Calculated properties

- Ca4MoW2SeO16 (#3): PET-OMat-S (machine-learned potential) shear sound speed (polycrystalline) 2.459 km s⁻¹, Θ_D (elastic) 345.3 K
- (110)-oriented intermetallic CaLa5 surface (#123), 5.1 Å film: DFT (PBEsol) surface energy per unit area 0.78 J m⁻²
- CaAlSiN3 (#4): r2SCAN meta-GGA hole eff. mass (directional harmonic avg.) 1.713 m_0
- ordered Hf0.5Zr0.375Ti0.125 (#31): DFT (PBEsol) D(E) averaged from about 0.4 eV below to about 0.4 eV above E_F 1.095 states/eV per atom
- intermetallic Ti2TaCo7Pt2 (#10): r2SCAN meta-GGA D(E) averaged from about 0.4 eV below to about 0.4 eV above E_F 0.810 states/eV per atom
- (100)-oriented CuIn2AsTe2 surface (#119), 4.4 Å film: HSE06 hybrid DFT EA 3.75 eV
- NbTe3 (Cmcm): PBEsol+DMFT calculated band-gap energy 0.00 eV
- beta-ZrSi (Cmcm), Mn substituting for Si, 1 in 12: HSE06 hybrid DFT substitution energy 2.19 eV
- chalcopyrite AgAlSe2 (#122), substitutional vanadium impurity at the Ag site, 25% V: AK13 calculated maximum gap around the Fermi energy 1.006 eV, calculated gap between the highest occupied and lowest unoccupied levels 0.493 eV; vs observed: undoped AgAlSe2 (I-42d): band gap = 2.7 eV (powder, diffuse reflectance)
- intermetallic TaMoFe4, (10-10) thin film, about 8 Å thick, with Mn for the outermost Fe: r2SCAN meta-GGA (remark: doubtful) net spin moment 1.52 Bohr magnetons per atom
- zirconium tantalum carbide ZrTaC2 (#59), (010) slab, 9.1 Å film: DFT (PBEsol) work function 3.60 eV
- intermetallic Ti2FeIr (#225): PBEsol+DMFT largest persistent d-electron local moment in the paramagnet 0.967 μB, largest instantaneous d-electron local moment 1.914 μB